Simulation summary

hexagonal Ga2PdRuTi2 in P-6m2, hexagonal, at 12 GPa
functional: r²SCAN
remark: without LO-TO splitting
maximum zone-center phonon frequency (no LO-TO splitting): 339 cm-1

tetragonal zinc tin antimonide in I-42d, tetragonal, biaxially strained by -0.75% in the (110) plane
functional: r²SCAN
E_strained − E_unstrained: 1.128 meV per atom
average in-plane stress (σ_xx + σ_yy)/2 (tensile > 0): -0.766 GPa

orthorhombic BiO3Sb in Pna2_1, orthorhombic
functional: r²SCAN
ε(0): 29.3

rhombohedral Cd2O6SbY in R3, rhombohedral
functional: SevenNet-0 (machine-learned potential)
atomic volume: 13.7 Å³/atom

cubic RhRu in Pm-3m, cubic, fixed RhAl cell
functional: MS-PBEl
DOS near E_F (about ±0.2 eV): 2.003 states/eV per atom
mean Fermi speed: 3.155 10⁵ m/s

cubic boron arsenide in F-43m, cubic
functional: r²SCAN
remark: without LO-TO splitting
maximum zone-center phonon frequency (no LO-TO splitting): 697 cm-1
lab value: highest zone-centre phonon = 697.7 cm⁻¹ (zinc blende, single crystal, Raman spectroscopy)

GaAl2N3 in Imm2
functional: HSE06+BSE
n at 589 nm including e–h interaction: 2.291
lab value: GaAl2N3 (alloy, P63mc): refractive index = 2.174 (film, in the basal plane, prism coupling at 632.8 nm)

hexagonal AgHfZn4 in P6/mmm, hexagonal
functional: GGA-PBEsol
atomic volume: 15.6 Å³/atom

monoclinic Hf2PtS8Zr in C2/m, monoclinic
functional: LC-ωPBE
calculated E_g: 5.97 eV

MgScGa6 in P4/mmm
functional: optB86b-vdW
calculated E_g: 0.00 eV

monoclinic Au5Pd3Pt4 in Cm, monoclinic
functional: r²SCAN
E_form: -0.04 eV per atom

rhombohedral rubidium dibromoiodide in R-3m, rhombohedral, fixed KIBr2 cell
functional: HSE
calculated E_g: 2.92 eV

AlZrIn6 in P4/mmm
functional: PET-MAD-S 1.6 (machine-learned potential)
compression modulus: 62 GPa

hexagonal GeNi3 in P6_3/mmc, hexagonal
functional: PET-OMat-S (machine-learned potential)
remark: without LO-TO splitting
maximum zone-center phonon frequency (no LO-TO splitting): 292 cm-1

tetragonal Hg5S2SeTe2 in I-4m2, tetragonal
functional: Stillinger-Weber (force field)
frequency of the lowest Γ-point optical mode (negative values denote imaginary frequencies): 33.79 cm-1

hcp elemental silver
functional: GGA-PBEsol
ρ: 10.73 g/cc
nearest-neighbor distance averaged over all atoms: 2.867 Å
lattice parameter a: 2.870 Å
cell parameter along the c axis: 4.679 Å
average nearest-neighbor distance at the 12-coordinate Ag site: 2.868 Å
lab value: a = 2.93, c = 4.79 Å (diffraction); Ag (Fm-3m): density = 10.5 g/cm³ (pure)

Cu3Au-type MnNi3, biaxially strained by +1.6% in the (001) plane
functional: r²SCAN
frequency of the lowest Γ-point optical mode (negative values denote imaginary frequencies): 202.2 cm-1

orthorhombic C4HfNbV2 in Cmmm, orthorhombic
functional: GGA-PBEsol
remark: without LO-TO splitting
maximum zone-center phonon frequency (no LO-TO splitting): 803 cm-1

4H-tin(IV) sulfide, biaxially strained by +2% in the (0001) plane
functional: DD-r2SCANH
calculated E_g^dir: 2.559 eV
lab value: unstrained SnS2 (P-3m1): smallest direct gap = 2.88 eV (optical measurement)

cubic SnTi6Zn in Pm-3, cubic
functional: PET-OMAD-S (machine-learned potential)
frequency of the lowest Γ-point optical mode (negative values denote imaginary frequencies): 115.0 cm-1

cubic polonium dioxide in Fm-3m, cubic, biaxially strained by +2% in the (001) plane
functional: HISS+SOC
calculated E_g: 2.15 eV

Cu2HgSiSe2S2 in Fmm2
functional: HISS
m_e*: 0.19 m_0

monoclinic GeO8SnZn4 in C2/m, monoclinic
functional: N12
atomic volume: 11.0 Å³/atom

Sc2HfCu2 in P-3m1, on the lattice of Sc2HfIr2
functional: BLYP
calculated E_g: 0.00 eV